Computed values

compound, symmetry, system, experiment, method, remark, result
monoclinic C6H4N2O4, P2_1/c, -, -, rVV10, -, strong-absorption onset (α = 10 μm⁻¹) 2.442 eV; reflectance at 589 nm 17.21 %; 589 nm refractive index 2.418; k (589 nm) 0.011; 193 nm refractive index 0.943; k (193 nm) 0.322
orthorhombic Ga5Al3N8, Amm2, -, -, optPBE-vdW, doubtful: it includes the strain energy of another functional's geometry, formation enthalpy -0.9 eV per atom
orthorhombic Ga5AlP4Sb2, Pmm2, -, -, PET-OMat-S (machine-learned potential), -, Debye characteristic temperature from elastic data 346.4 K
monoclinic C10H9BrClNO2, P2_1, 2 GPa, -, r2SCANh, -, theoretical min. direct gap 4.753 eV
BeHg3S4, P-43m, -1.2% biaxial strain in the (001) plane, -, GGA-PBEsol, -, average volume per atom 22 Å^3/atom
rhombohedral Cd4SnTe5, R-3m, -, -, GGA-PBEsol, -, formation enthalpy -0.3 eV per atom
RuNiAl2, P4/mmm, -, -, r2SCAN+rVV10, -, average volume per atom 13 Å^3/atom
orthorhombic Hf4InGe, Cmmm, -, -, r²SCAN, -, average volume per atom 21 Å^3/atom
orthorhombic Rb2CsNbO4, Fmm2, -, -, HSE, -, theoretical energy gap 5.0 eV
triclinic KAuSe2O8, P-1, keeping the KAuS2O8 lattice, -, GGA-PBEsol, doubtful, average electron effective mass 2.45 m₀
trigonal Ni4Cu5Al3, P3m1, -, -, HISS+SOC, -, density of states within about 0.4 eV of the Fermi energy 0.289 states/eV per atom
trigonal Mg2SiO4, P-3m1, [1-100] axis strained uniaxially by -0.75%, "unstrained Mg2SiO4 (forsterite, Pnma): optical gap 7.5 eV (single crystal, onset of absorption, possibly excitonic, band gap may be higher, optical transmission)", HSE, -, theoretical min. direct gap 6.655 eV; median of the optical transition energies 14.38 eV
wurtzite ZnTe, P63mc, +1% uniaxial strain along [11-20], unstrained ZnTe (P63mc): volume 27.59 Å³/atom (diffraction), AM05, -, average volume per atom 28 Å^3/atom
trigonal BeCdHgTe3, P3m1, -, -, r²SCAN, -, average electron effective mass 0.08 m₀
orthorhombic TaRh2Co, Ama2, -, -, PET-OMat-S (machine-learned potential), -, formation enthalpy -0.4 eV per atom
RuPb2, P4/mmm, -, -, DFT-LDA, -, average volume per atom 23 Å^3/atom